DFT results

SrCoPdO6 (P-31m) | BEEF-vdW | largest local spin magnetic moment μ_spin 1.118 μB
MnZnGa4O8 (F-43m) | HSE03 | largest local spin magnetic moment μ_spin 4.523 μB
β-oxygen (O), P = 1.5 GPa | r²SCAN+D3(BJ) | largest local spin magnetic moment μ_spin 0.833 μB
MnIr3O8 (R-3m) | HSE12s (remark: doubtful) | largest local spin magnetic moment μ_spin 3.642 μB
LaFeO3 (Imma) | r2SCAN (remark: doubtful) | largest local spin magnetic moment μ_spin 3.912 μB; vs expt.: LaFeO3 (orthorhombic perovskite, Pnma): ordered moment = 4.6 μB (for Fe)
MgV2O5 (Cmcm), +2.25% shear strain between [001] and [100] | r2SCAN | largest local spin magnetic moment μ_spin 1.024 μB | elastic strain energy 1.780 meV per atom | shear stress 1.984 GPa
RbErS2 (R-3m), at 6 GPa | LDA (VWN) | largest local spin magnetic moment μ_spin 2.708 μB
YV2O6 (P-31m) | r2SCAN | largest local spin magnetic moment μ_spin 0.619 μB
Pr2Zr2O5S2 (I4/mmm), P = 2.5 GPa | r2SCAN | largest local spin magnetic moment μ_spin 1.867 μB
Sc5MnPd4 (P4/mmm), spins alternating (001) planes | MS0 (remark: doubtful) | largest local spin magnetic moment μ_spin 2.820 μB
CdCoC4N4Se4 (I-4) | PBEsol | largest local spin magnetic moment μ_spin 2.256 μB
FeMnO3 (P21/m), at 12 GPa | HSE06 | largest local spin magnetic moment μ_spin 3.699 μB
Sc3Ag3ReSe8 (R-3m) | LDA | largest local spin magnetic moment μ_spin 1.819 μB
LiFeI4 (P2/m), (010)-layered antiferromagnetic order | HSE06 | largest local spin magnetic moment μ_spin 3.891 μB
FeF4 (I-42m) | PBEsol+SOC | largest local spin magnetic moment μ_spin 3.099 μB | max. abs. orbital moment on a single atom 0.014 μB
NdOI (P4/nmm), fixed NdOAt cell | rVV10 | largest local spin magnetic moment μ_spin 2.883 μB | D(E) averaged from about 0.2 eV below to about 0.2 eV above EF 1.480 states/eV per atom | spin polarization near the Fermi level 100 %